## monoclinic Fe3CoB4 [Pm]
PET-OMat-S (machine-learned potential) results
volume: 7.9 Å³ per atom

## BeTiN2 [P-6m2]
PBE+D3(BJ) results
volume: 11.0 Å³ per atom

## mohite (dicopper tin trisulfide), biaxial ε_∥ = -1%, (001) plane
DFT-PBEsol results
volume: 19.4 Å³ per atom
observed: unstrained Cu2SnS3 (Cc): volume = 20.11 Å³/atom (diffraction)

## 3C-germanium carbide
PET-MAD-S 1.6+D3(BJ) (machine-learned potential) results
volume: 11.8 Å³ per atom

## wurtzite aluminum antimonide [P6_3mc], biaxial ε_∥ = +0.8%, (0001) plane
CHGNet 0.3.0 (machine-learned potential) results
volume: 30.2 Å³ per atom
observed: unstrained AlSb (F-43m): volume = 28.86 Å³/atom (diffraction)

## AlTaO4 [Cmc21], at 5 GPa
DFT-PBEsol results
volume: 11.5 Å³ per atom
observed: AlTaO4 (C2/m) at ambient pressure: volume = 11.73 Å³/atom (diffraction)

## cubic Mo3ZnN [Pm-3m]
PET-OMat-S (machine-learned potential) results
volume: 13.7 Å³ per atom

## zinc-blende GaP [F-43m]
DFT-PBE results
volume: 20.8 Å³ per atom
observed: volume = 20.24 Å³/atom (diffraction)

## cubic BaTaO3 [Pm-3m], biaxial ε_∥ = +2%, (111) plane
MACE-MPA-0 (machine-learned potential) results
volume: 14.4 Å³ per atom

## hexagonal Nb2CP [P6_3/mmc]
AM05 results
volume: 13.4 Å³ per atom

## cubic SiPb [Pm-3m]
PW91 results
volume: 24.1 Å³ per atom

## B1 barium sulfide
DFT-PBE results
volume: 33.5 Å³ per atom
observed: volume = 32.58 Å³/atom (diffraction)

## cubic iron [Fm-3m]
revPBE results
remark: doubtful
volume: 10.4 Å³ per atom
observed: Fe (Im-3m): volume = 11.77 Å³/atom (300 K, diffraction)

## MoGeSi [Pmc21]
PET-OMAD-S (machine-learned potential) results
volume: 14.7 Å³ per atom

## rutile titanium dioxide, external pressure of 4.5 GPa
PET-MAD-S 1.6 (machine-learned potential) results
volume: 10.2 Å³ per atom
observed: TiO2 (P42/mnm) at ambient pressure: volume = 10.39 Å³/atom (300 K, diffraction)

## orthorhombic CoPt2Si6 [Immm]
MACE-MPA-0 (machine-learned potential) results
volume: 15.2 Å³ per atom

## HfSSe [P3m1], +1% biaxial strain in the (0001) plane
PBE+D3(BJ) results
volume: 23.2 Å³ per atom

## Li2CuBi [Fm-3m]
DFT-PBE results
volume: 17.4 Å³ per atom

## wurtzite indium phosphide
DFT-PBEsol results
volume: 25.4 Å³ per atom
observed: InP (F-43m): volume = 25.41 Å³/atom (diffraction)

## monoclinic GeSi2O6 [C2]
rigid-ion Morse (force field) results
volume: 13.7 Å³ per atom

## trigonal In2GaAlO4 [P-3m1]
MACE-MPA-0 (machine-learned potential) results
volume: 13.0 Å³ per atom

## trigonal selenium [P3_221], biaxial ε_∥ = -1%, (0001) plane
r2SCAN+rVV10 results
volume: 26.4 Å³ per atom
observed: unstrained Se (P3221): volume = 27.10 Å³/atom (diffraction)

## LuFe2C [P6222]
DFT-PBE results
volume: 12.5 Å³ per atom

## monoclinic W3MoSi8 [C2/m], biaxial ε_∥ = +1.5%, (001) plane
DFT-PBEsol results
volume: 13.7 Å³ per atom

## rock-salt silver chloride [Fm-3m], uniaxial strain ε = -1.5% along [110]
GFN1-xTB (tight binding) results
volume: 21.7 Å³ per atom
observed: unstrained AgCl (Fm-3m): volume = 21.33 Å³/atom (diffraction)

## tetragonal Ru4CoPtNi2 [P4/mmm]
MACE-MPA-0 (machine-learned potential) results
volume: 13.1 Å³ per atom

## monoclinic MgCd2 [C2/m]
DFT-PBEsol results
volume: 20.6 Å³ per atom

## D022 VNi3
DFT (LDA) results
volume: 10.4 Å³ per atom
observed: volume = 11.31 Å³/atom (diffraction)

## orthorhombic TiGeSi2O8 [Immm], biaxial ε_∥ = -1%, (100) plane
DFT-PBEsol results
volume: 8.8 Å³ per atom

## trigonal MgZn2O3 [P3m1], biaxial ε_∥ = +1.5%, (0001) plane
DFT (LDA) results
volume: 11.5 Å³ per atom

## monoclinic Co3NiSi8 [C2/m]
DFT (r2SCAN) results
volume: 12.6 Å³ per atom

## FeSi-type RuSi [P213], -0.75% uniaxial strain along [001]
CHGNet 0.3.0+D3(BJ) (machine-learned potential) results
volume: 12.5 Å³ per atom